First-principles data

PBE+D3(BJ) run on WSSe (space group P-3m1), -0.75% strain applied along the [11-20] axis finished: lowest ω_opt(Γ) (< 0 if imaginary) = 27.91 1/cm, ε∞ (isotropic average) = 12.38, direction-averaged n(0) = 3.518
r2SCAN meta-GGA run on Sn5SeTe4 (space group I4/mmm) (remark: doubtful: it includes the strain energy of another functional's geometry) finished: formation energy = -0.28 eV atom⁻¹
DFT (PBEsol) run on AgY (space group Cmcm) finished: cell volume per atom = 23.4 Å³/atom; vs experiment: AgY (Pm-3m): volume = 23.70 Å³/atom (diffraction)
DFT (PBE) run on AlCuCoTi (space group P4mm) finished: formation energy = -0.35 eV atom⁻¹
BLYP run on PbSnBa2O6 (space group P4/mmm), at 12 GPa finished: cell volume per atom = 15.1 Å³/atom
r²SCAN+rVV10 run on GePbC2 (space group P-6m2) (remark: without LO-TO splitting) finished: ω_max(Γ) = 788 1/cm
DFT-LDA run on orthorhombic SiS2 (space group Ibam), +2.4% biaxial strain in the (001) plane finished: hole effective mass (harmonic mean over directions) = 1.638 m₀
MACE-MPA-0 (machine-learned potential) run on B1 InN, uniaxially strained by +1.5% along [001], zero transverse strain finished: lowest ω_opt(Γ) (< 0 if imaginary) = 139.3 1/cm
PET-OMat-S (machine-learned potential) run on Ag3Ca3AsP2 (space group P3) finished: formation energy = -0.77 eV atom⁻¹
DFT (PBE) run on Co6HfZr2Si6 (space group C2/m), +3% biaxial strain in the (100) plane finished: unit-cell parameter a = 10.17 Å, unit cell dimension b = 3.850 Å, lattice parameter c = 11.55 Å, crystal density = 7.008 g/cc, average nearest-neighbour interatomic distance = 2.396 Å, smallest first-neighbour distance of cobalt = 2.252 Å
MACE-MPA-0 (machine-learned potential) run on Zn2Be (space group Amm2), -0.5% isotropic strain within the (100) plane finished: energy difference ΔE with respect to the unstrained lattice = 0.255 meV/atom, average in-plane stress (σxx + σyy)/2 (tensile > 0) = -0.662 GPa
r2SCAN meta-GGA run on Cd2HgZnTe4 (space group P3m1), P3m1 order with 10% unlike pairs finished: formation energy = -0.45 eV atom⁻¹
LDA (VWN) run on In2YN3 (space group C2/c), -3% isotropic strain within the (001) plane finished: calculated bandgap = 1.11 eV
DFT (PBEsol) run on BiFeZr2Te2 (space group P-4m2) finished: electronic density of states near the Fermi level (within about 0.2 eV) = 0.826 states/eV per atom, spin polarisation in the vicinity of the Fermi level = -17.20 %, max. atomic spin moment ms = 2.430 μB
PET-OMat-S (machine-learned potential) run on Mn2ScInO6 (space group P-3m1), -2.4% isotropic strain within the (0001) plane finished: energy difference ΔE with respect to the unstrained lattice = 12.11 meV/atom, average in-plane stress (σxx + σyy)/2 (tensile > 0) = -7.078 GPa
DFT (PBEsol) run on Al3YO6 (space group R3) finished: calculated lowest direct bandgap = 5.001 eV
r2SCAN meta-GGA run on ZnSnSi2O6 (space group C2/c), +2.25% equibiaxial strain in (100), other strain components zero finished: energy difference ΔE with respect to the unstrained lattice = 6.331 meV/atom, average in-plane stress (σxx + σyy)/2 (tensile > 0) = 3.716 GPa
DFT (PBE) run on Co5Pd (space group P-6m2) finished: unit-cell parameter a = 2.574 Å, lattice parameter c = 12.34 Å, crystal density = 9.401 g/cc, average nearest-neighbour interatomic distance = 2.480 Å
DFT-LDA run on CuCoO4 (space group Amm2) finished: cell volume per atom = 8.6 Å³/atom
PET-OMat-S (machine-learned potential) run on Al5Mo (space group P6322), +1% strain applied along the [0001] axis finished: cell volume per atom = 15.4 Å³/atom; vs experiment: unstrained Al5Mo (P6322): volume = 15.43 Å³/atom (diffraction)
DFT-LDA run on VMoS4 (space group P-6m2) (remark: doubtful: it includes the strain energy of another functional's geometry) finished: formation energy = -1.07 eV atom⁻¹
DFT (PBEsol) run on Ge3Si3N8 (space group C2), +1.6% equibiaxial strain in (001), other strain components zero (remark: doubtful) finished: hole effective mass (harmonic mean over directions) = 1.455 m₀
HSE06 hybrid DFT run on Na2CoSnO4 (space group C2/m), +2% biaxial strain in the (001) plane finished: calculated bandgap = 2.91 eV
DFT (PBEsol) run on AgAl3 (space group C2/m), -0.8% biaxial strain in the (001) plane finished: energy difference ΔE with respect to the unstrained lattice = 0.761 meV/atom, average in-plane stress (σxx + σyy)/2 (tensile > 0) = -0.935 GPa
DFT (PBE) run on VGaCs4P4 (space group I222) finished: formation energy = -0.60 eV atom⁻¹
r2SCAN meta-GGA run on CuCd2GaS4 (space group I-42m) finished: formation energy = -0.75 eV atom⁻¹
PBEsol+D3(BJ) run on AlGa2B3N6 (space group P-6) finished: calculated bandgap = 2.58 eV
PET-OMat-S (machine-learned potential) run on RhCu2Al3 (space group Fmm2), at 10 GPa finished: cell volume per atom = 13.1 Å³/atom
CHGNet 0.3.0 (machine-learned potential) run on zinc-blende InAs (space group F-43m), +2.4% isotropic strain within the (111) plane finished: cell volume per atom = 30.0 Å³/atom; vs experiment: unstrained InAs (F-43m): volume = 27.79 Å³/atom (diffraction)
WC run on AlGa3P3As (space group Cm), uniaxially strained by +3% along [010], zero transverse strain finished: hole effective mass (harmonic mean over directions) = 0.185 m₀, energy difference ΔE with respect to the unstrained lattice = 8.631 meV/atom, uniaxial stress (tension positive) = 4.311 GPa
DFT-LDA run on Al3PAs2 (space group P3m1), applied [11-20]–[0001] shear of +4.5% finished: hole effective mass (harmonic mean over directions) = 0.284 m₀, energy difference ΔE with respect to the unstrained lattice = 5.166 meV/atom, stress in shear = 1.710 GPa
HSE06@PBE run on ZnCdSe2 (space group P3m1), at the lattice parameters of CdZnS2 finished: calculated lowest direct bandgap = 1.915 eV; vs experiment: unstrained ZnCdSe2 (alloy, F-43m): band gap = 2.1 eV (experimental value quoted from Adachi's 2009 compilation)